When Al2HfNi2Pd2Ti (No. 31) (biaxially strained by -2% in the (001) plane) is calculated with r2SCAN, the length of lattice vector a is 4.253 Å, the unit-cell parameter b is 8.539 Å, the c-axis length is 6.324 Å, the mass per unit volume is 8.829 g/cm³, the average nearest-neighbor distance is 2.590 Å and the shortest Al–neighbor distance in the first coordination shell is 2.560 Å. When CoPt7 (Fm-3m) (no spin) is calculated with HSE06 (remark: doubtful: it includes the strain energy of another functional's geometry), the E − E(FM start) is 3220 meV per Co atom. We ran PBEsol+U+SOC on RbPrSe2 (R-3m) (at 0.5 GPa) and found that its magnetic moment per atom is 0.48 μB per atom. When HgLiPS4 (No. 82) is calculated with AM05, the V/N is 23.7 Å3/atom. When VMoPt14 (Imm2) is calculated with r2SCAN, the V/N is 15.2 Å3/atom. We ran LDA on MgPb5Se3Te3 (No. 156) and found that its calculated direct band gap is 0.555 eV. When SrCoSn2Ge (I4mm) is calculated with PET-OMat-S (machine-learned potential), the elastic constant C44 is 28.13 GPa, the Poisson's ratio νH in the Hill approximation is 0.288, the longitudinal sound speed in the polycrystalline material is 3.990 km/s, the polycrystalline transverse sound velocity is 2.177 km/s and the ΘD (elastic) is 254.2 K. We ran PBEsol on full-Heusler MnPd2Sb and found that its V/N is 16.1 Å3/atom. In the lab, it shows a volume of 16.48 Å³/atom (diffraction). When ruthenium sesquisilicide (No. 164) is calculated with r2SCAN, the V/N is 14.0 Å3/atom. Experimentally, Ru2Si3 (P-4c2) has a volume of 13.47 Å³/atom (diffraction). We ran HSE06 on Ga2Al4As5P (P3m1) and found that its calculated band gap is 1.94 eV. We ran PET-MAD-S 1.6 (machine-learned potential) on LaAgAsF (P4/nmm) and found that its elastic constant C44 is 44.17 GPa, its Poisson's ratio νH in the Hill approximation is 0.300, its longitudinal sound speed in the polycrystalline material is 4.215 km/s, its polycrystalline transverse sound velocity is 2.252 km/s and its ΘD (elastic) is 279.6 K. When Al3As4In3P2 (No. 8) (P = 2 GPa) is calculated with r2SCAN, the electron effective mass is 0.19 mₑ.